Computed values

| Formula | Symmetry | Case | Theory | Remark | Result | measured |
|---|---|---|---|---|---|---|
| VCr5Ge2 | P-4m2 | - | DFT (r2SCAN) | - | absorption cross section per unit volume of a small sphere in water from 400 to 700 nm 8.8 μm²/μm³; absorption cross section per unit volume of a small sphere in water from 700 to 1350 nm 2.6 μm²/μm³ | - |
| NaSr2DyF8 | I-4m2, No. 119 | - | DFT (r2SCAN) | 4f levels left out | calculated minimum vertical gap between the valence and conduction bands 7.57 eV | - |
| ScZrGa4 | Immm, No. 71 | - | DFT (r2SCAN) | - | average interband ε₂ between 800 and 2500 nm 31 | - |
| FeRh6Zn5 | Immm, No. 71 | - | DFT (r2SCAN) | - | V/N 13.3 A^3/atom | - |
| Hf4Zr3In | Immm, No. 71 | - | DFT (r2SCAN) | - | average Bader volume per Hf atom 22.6 Å3; average Bader volume per Zr atom 20.2 Å3; average Bader volume per In atom 28.9 Å3 | - |
| C12H11N3 | P21, No. 4 | - | r2SCAN+rVV10 shifted to the HSE06 gap | - | static index of refraction (electronic only) 1.93; electronic dielectric constant 3.73; index of refraction at 589 nm 2.08; zero-frequency electronic birefringence Δn(0) 0.175; birefringence at a wavelength of 589 nm 0.298; Abbe number (ν_d) 6.4 | - |
| NaMg4(AsO4)3 | I-42d | - | DFT (r2SCAN) | - | sodium electric field gradient (V_zz) 0.62 ×10²¹ V/m²; EFG asymmetry (Na) 0.00; Na quadrupolar coupling constant C_Q (absolute value) 1.55 MHz; highest zero-field quadrupole resonance frequency of the Na nuclei 0.777 MHz | - |
| Pb2MgSnCl8 | P2/m, No. 10 | Sn-119 Mossbauer data | r2SCAN+rVV10 | - | isomer shift at Sn nuclei (CaSnO3 or SnO2 standard) 4.37 mm/s; electric quadrupole splitting at the tin nucleus -0.37 mm/s; tin electric field gradient (V_zz) 4.36 ×10²¹ V/m²; EFG asymmetry (Sn) 0.29 | - |
| LiY4ZnAl2 | R-3m, No. 166 | - | DFT (r2SCAN) | - | average Bader charge of Li 0.83 e; average Bader charge of Y 1.32 e; average Bader charge of Zn -1.30 e; average Bader charge of Al -2.41 e | - |
| Ti2Ni9Sn | P4/mmm, No. 123 | - | DFT (r2SCAN) | - | density of states at the Fermi level 0.16 per eV per atom | - |
| SrCuF4 | I4/mcm, No. 140 | - | DFT (r2SCAN) | - | rigidity modulus 27.9 GPa; Young modulus 74.4 GPa; Poisson's ratio ν 0.33; mass density 4.45 g/cm³; K 73.5 GPa; A^U 0.21 | - |
| Ta4Ru5Ga | P4/mmm, No. 123 | - | DFT (r2SCAN) | - | total spin moment M_spin with spin–orbit coupling (SOC) 0.78 μB per formula unit | - |
| calcium orthovanadate | R-3m, No. 166 | - | DFT (r2SCAN) | - | band-gap shift per unit pressure 7.3 meV/GPa; calculated band gap volume deformation potential -0.71 eV; calculated derivative of the smallest direct gap with respect to ln V -0.72 eV; K 97.0 GPa | Ca3V2O8 (trigonal whitlockite-related, R3c): bulk modulus = 69 GPa (296 K, high-pressure synchrotron powder XRD) |
| Sr2CoHfO6 | Fm-3m, No. 225 | - | r2SCAN+U | - | energy offset ΔE to the next same-spin valence band 0.00 eV | - |
| Cs2BaHgSb2 | Pmc21, No. 26 | - | r2SCAN+rVV10 | - | Cs 5p orbital occupancy per atom 6.0; Cs 5p-band center vs. VBM (occupied states) -10.28 eV; Ba 5p orbital occupancy per atom 6.0; Ba 5p-band center vs. VBM (occupied states) -13.71 eV; Hg 5d orbital occupancy per atom 9.9; Hg 5d-band center vs. VBM (occupied states) -7.30 eV | - |
| KTlNpCl6 | P-31c | - | r2SCAN+U | - | chlorine electric field gradient (V_zz) 5.49 ×10²¹ V/m²; EFG asymmetry (Cl) 0.43; Cl quadrupolar coupling constant C_Q (absolute value) 10.8 MHz; highest zero-field quadrupole resonance frequency of the Cl nuclei 5.58 MHz | - |
| YFe4B2 | Cmmm, No. 65 | - | DFT (r2SCAN) | - | interband contribution to ε_2 at 0.5 eV 84; interband contribution to ε_2 at 0.75 eV 84; interband contribution to ε_2 at 1 eV 61; interband contribution to ε_2 at 1.25 eV 33; interband contribution to ε_2 at 1.5 eV 24; interband contribution to ε_2 at 2 eV 18 | - |
| Ti3Cu4Si6 | I4/mmm | - | DFT (r2SCAN) | - | resistivity × MFP, worst axis 45.4 ×10⁻¹⁶ Ω m² | - |
| CdAsBr | P21/m, No. 11 | - | r2SCAN+rVV10 | - | valence band DOS mass 2.1 m_0; N_V (300 K) 7.7e+19 per cm³; energy spacing of the two uppermost valence bands 1.16 eV | - |
| La2Zn3In2 | C2/m | - | DFT (r2SCAN) | - | ΔH_f -0.48 eV/atom | - |
| Nd3CuSnSe7 | P63, No. 173 | - | r2SCAN+rVV10 | - | electron band mass 0.77 m_0 | - |
| Hf2SbAs | R3m, No. 160 | - | DFT (r2SCAN) | metallic, and in good metals electrons carry most of the heat | K/G 1.83; longitudinal elastic wave velocity (v_l) 4.42 km/s; S-wave velocity V_S 2.48 km/s; average speed of sound 2.76 km/s; Θ_D 295 K; minimum lattice thermal conductivity 0.67 W/m-K | - |
| PtCuZn3 | C2/c, No. 15 | - | DFT (r2SCAN) | metallic, and in good metals electrons carry most of the heat | K/G 3.50; longitudinal elastic wave velocity (v_l) 4.28 km/s; S-wave velocity V_S 1.95 km/s; average speed of sound 2.19 km/s; Θ_D 274 K; minimum lattice thermal conductivity 0.80 W/m-K | - |
| CaMg2Zn9 | R-3m, No. 166 | - | DFT (r2SCAN) | - | rigidity modulus 44.0 GPa; Young modulus 110 GPa; Poisson's ratio ν 0.25; mass density 5.69 g/cm³; K 74.5 GPa; A^U 0.48 | - |